When TiIr$_2$O$_7$ (C2/c) is calculated with r2SCAN+rVV10, the volume is 10.5 Å³ per atom.

When SnMoO$_5$ (P2$_1$/c) is calculated with r2SCAN+rVV10, the density is 5.96 g/cm³, the energy above competing phases is 51 meV/atom and the cohesive energy is 5.37 eV/atom.

Experiment gives GeAs (C2/m) a band gap of 0.8 eV (monoclinic layered, single crystal, 77 K, scanning tunnelling spectroscopy). We ran HSE06, with r2SCAN's spin-orbit correction on monoclinic GeAs (C2/m) and found that its calculated band gap in the cell is 0.94 eV.

When Cu$_3$WO$_6$ (Pa$\bar{3}$) is calculated with r2SCAN+U, the magnetic moment is 0.00 μB per atom.